- B1 sodium bromide: MS2 V/N 25.9 Å3/atom; vs observed: volume 26.65 Å³/atom (305 K, diffraction)
- Li(H2SeO3)(HSeO3) (lithium trihydrogen selenite) (No. 7): BEEF-vdW V/N 12.3 Å3/atom; vs observed: volume 10.77 Å³/atom (diffraction)
- Fe2P-type Pt2Ge: HSE06+D3 V/N 14.7 Å3/atom
- Li2Pt3B (No. 212): DFT-PBEsol V/N 12.8 Å3/atom; vs observed: volume 12.84 Å³/atom (diffraction)
- BaV2O6·H2O (No. 19): optB88-vdW V/N 13.6 Å3/atom
- Tl4Nb2S11 (No. 2): vdW-DF2 V/N 29.4 Å3/atom; vs observed: volume 25.44 Å³/atom (diffraction)
- AgAlTe2 (silver aluminum telluride) (No. 122): SCAN V/N 30.2 Å3/atom; vs observed: volume 29.31 Å³/atom (diffraction)
- Zn3As2 (zinc arsenide) (No. 137): AM05 V/N 20.0 Å3/atom; vs observed: volume 20.33 Å³/atom (diffraction)
- wurtz-stannite AgCd2GaS4: HSE06+D3 V/N 22.7 Å3/atom; vs observed: volume 23.30 Å³/atom (293 K, diffraction)
- rhombohedral Bi (R-3m): hybrid DFT (HSE06) V/N 36.0 Å3/atom; vs observed: volume 35.07 Å³/atom (78 K, diffraction)
- orthorhombic PtSi (Pnma): hybrid DFT (HSE06) V/N 14.9 Å3/atom; vs observed: volume 14.79 Å³/atom (diffraction)
- green phase Gd211: B3LYP V/N 14.7 Å3/atom; vs observed: volume 14.16 Å³/atom (diffraction)